- IClF6 in Cm: rev-vdW-DF2 mean atomic volume 16.0 Å³ per atom
- TiWO₄ in Cmmm: PET-OMAD-S (machine-learned potential) mean atomic volume 10.7 Å³ per atom
- niobium oxydiiodide in C2: r2SCAN+D3(BJ) mean atomic volume 27.3 Å³ per atom
- GeBi2Se2Te2 in R3m: rev-vdW-DF2 mean atomic volume 29.7 Å³ per atom
- Ga₅Mo₂ in P4/mbm: PET-OMat-S (machine-learned potential) mean atomic volume 16.3 Å³ per atom
- alpha-HgNa: GGA-PBE mean atomic volume 26.6 Å³ per atom [measured: volume = 25.26 Å³/atom (diffraction)]
- zinc-blende GaP in F-43m: PBE+D3(BJ) mean atomic volume 20.7 Å³ per atom [measured: volume = 20.24 Å³/atom (diffraction)]
- hcp nickel: GGA-PBEsol mean atomic volume 10.4 Å³ per atom [measured: Ni (Fm-3m): volume = 10.94 Å³/atom (293 K, diffraction)]
- BiInSr₄ in P4mm: GGA-PBE mean atomic volume 41.4 Å³ per atom
- MgCdCl4 in P2/c: PBE+D3(BJ) mean atomic volume 23.4 Å³ per atom
- ordered Sn₀.₅Si₀.₅O₂ in P-42₁m: LDA mean atomic volume 9.6 Å³ per atom
- In₃AlSc₂N₆ in C2/m: SevenNet-l3i5 (machine-learned potential) mean atomic volume 11.8 Å³ per atom